HSE gives BePdF6 (space group P-1, no. 2) a calculated minimum direct energy gap of 3.64 eV.

r²SCAN predicts that Mo2Be3Si (space group P6_3/mmc, no. 194) has a net magnetic moment μ of 0.00 μB per atom.

r²SCAN predicts that CsHgAlF6 (space group Imma, no. 74) has an enthalpy of formation of -2.99 eV atom⁻¹.

r2SCAN+rVV10 gives FrCsPdBr4 (space group Pmmm, no. 47) a density of 4.44 g/cc and a decomposition energy (negative if stable) of 25 meV per atom.

r2SCAN+U+rVV10 fit to orders predicts that Rb2CrBrCl3 (space group Aea2, no. 41) has a magnon bandwidth W from a fit to the energies of magnetic configurations of 87 meV and a Curie–Weiss temperature ΘCW from exchange parameters fitted to magnetic orderings of 335 K.

rev-vdW-DF2 gives ReNCl2 (space group Imm2) a density of 5.80 g/cc and a decomposition energy (negative if stable) of 180 meV per atom.

r2SCAN+rVV10 gives PbSO4 (space group Pmn2_1, no. 31) a net magnetic moment μ of 0.00 μB per atom.

the learned potential PET-MAD, at its own relaxed structure and not DFT's gives ordered Cs0.2Na0.8Cl (space group I4mm, no. 107) a MLIP-optimized volume of 27.56 Å³ per atom, a formation energy after relaxation with a machine-learned potential only of -2.038 eV atom⁻¹ and an energy above hull (E_hull) from relaxation with only a machine learning interatomic potential of 98 meV per atom.

HSE predicts that Rb2NaYBr6 (space group Fm-3m, no. 225) has a calculated minimum direct energy gap of 5.39 eV.

r2SCAN+rVV10 gives Tl2PtI4Cl2 (space group P2_1/c, no. 14) a net magnetic moment μ of 0.00 μB per atom.

Experiment gives K2S3 (Cmc21) a formation enthalpy of -467.3 kJ/mol (powder, 298.15 K, National Bureau of Standards selected value from evaluated thermochemical measurements). HSEsol gives K2S3 (space group Cmc2_1, no. 36) an enthalpy of formation of -0.89 eV atom⁻¹.

GGA-PBE gives GdCu (space group Pm-3m) a calculated energy band gap of 0.00 eV.

r²SCAN gives Tl2MnSe4 (space group I-4, no. 82) a density of 6.32 g/cc and a cohesive energy per atom of 2.94 eV atom⁻¹.

HSE gives Ra3Ho4O9 (space group R32, no. 155) (remark: 4f levels left out) a calculated energy band gap of 4.41 eV.

r²SCAN predicts that ScCo2C2 (space group P63/mmc) has a density of 6.19 g/cc, a decomposition energy (negative if stable) of 53 meV per atom, a cohesive energy per atom of 5.97 eV atom⁻¹ and a DOS at the Fermi level of 0.61 per eV per atom.

r2SCAN+rVV10 gives CdV2SBr4 (space group P-3m1, no. 164) a net magnetic moment μ of 0.00 μB per atom.

HSE predicts that KTlTe (space group P6_3/mmc, no. 194) has a calculated minimum direct energy gap of 1.93 eV.

r²SCAN predicts that Na2LiPO4 (space group Pna2_1, no. 33) has an enthalpy of formation of -2.44 eV atom⁻¹.

r²SCAN predicts that Rb2K2OF2 (space group Cmmm, no. 65) has an enthalpy of formation of -2.09 eV atom⁻¹.

r2SCAN+rVV10 predicts that Al(OH)2F·H2O (space group Cmc21) has a net magnetic moment μ of 0.00 μB per atom.

r²SCAN predicts that ordered Cs0.5Rb0.5Cl (space group Pmma, no. 51) has a r2SCAN-calculated ε_inf of 2.68.

Measurements on KFeSi2O6 (Fe-leucite (tetragonal), I41/a) find a density of 2.695 g/cm³ (298 K). r2SCAN+U gives KFeSi2O6 (space group Fdd2, no. 43) a density of 2.59 g/cc.

r²SCAN gives Sc2CoSi2 (space group C2/m) a density of 4.24 g/cc, a decomposition energy (negative if stable) of 2 meV per atom, a cohesive energy per atom of 5.24 eV atom⁻¹ and a DOS at the Fermi level of 0.55 per eV per atom.

Experimentally, Cu3VS4 (P-43m) has a density of 3.86 g/cm³ (sulvanite). r²SCAN predicts that sulvanite (Cu3VS4) has a density of 3.95 g/cc, a decomposition energy (negative if stable) of -124 meV per atom and a cohesive energy per atom of 4.24 eV atom⁻¹.